First-principles data

crystal, space group, case, experimental value, functional, result
indium antimonide (InSb), "Immm, #71", ε_biax = -0.5% in the (100) plane, -, GGA-PBEsol, distance from antimony to the furthest atom in its first coordination sphere 3.192 Å; strain perpendicular to the (100) plane 0.279 %
InS, Fm-3m, on the lattice of GdS, -, GGA-PBEsol, avg. NN distance rNN 2.760 Å; ⟨d⟩ from the In site to its 6 NNs 2.760 Å
cadmium zinc sulfide (CdZnS2), "P-6m2, #187", starting from the P-6m2 structure, -, GGA-PBEsol, a 4.199 Å; unit cell dimension c 5.639 Å; ρ_calc 4.665 g/cc; avg. NN distance rNN 2.424 Å; closest interatomic contact involving cadmium 2.424 Å
LiCoGa2, Fm-3m, -, -, LDA, calculated electronic band gap 0.00 eV
10H-silicon carbide, "P3m1, #156", at a pressure of 5 GPa, "SiC (alpha, wurtzite, P63mc) at ambient pressure: electron mass = 0.6 m_e (300 K)", GLLB-SC, electron effective mass m* 0.48 m_0
anatase-type tin dioxide, -, ε_biax = -3% in the (100) plane, unstrained SnO2 (P42/mnm): electron mass = 0.3 m_e (density-of-states), GGA-PBE, electron effective mass m* 0.25 m_0
AlB4N4P, "R3m, #160", -, -, PET-OMat-S (machine-learned potential), K0 246 GPa
PdPtSe2S2, -, 2D sheet, -, GGA-PBEsol, ionization potential 5.33 eV
lanthanum palladium germanide (LaPd2Ge2), "I4/mmm, #139", at a pressure of 6 GPa, "LaPd2Ge2 (CeAl2Ga2 type, I4/mmm) at ambient pressure: a = 4.338, c = 10.063 Å", GGA-PBE, a 4.326 Å; unit cell dimension c 10.07 Å; ρ_calc 8.763 g/cc; avg. NN distance rNN 2.651 Å; minimum first-shell coordination distance d_min of La 3.298 Å; distance from lanthanum to the furthest atom in its first coordination sphere 3.318 Å
alpha-chromium(III) oxide, -, +2.25% [11-20] uniaxial strain, -, rigid-ion Morse (force field), strain energy 4.482 meV per atom; uniaxial stress (tension positive) 6.582 GPa
KInS2, R-3m, -, KInS2 (C2/c): volume = 27.91 Å³/atom (diffraction), GGA-PBE, volume per atom 24.7 Å3/atom
ZrCo6Ge3Si3, "P-6m2, #187", -, -, LDA, "near-Fermi-level density of states (DOS, window half-width ≈ 0.4 eV) 0.699 states/eV per atom"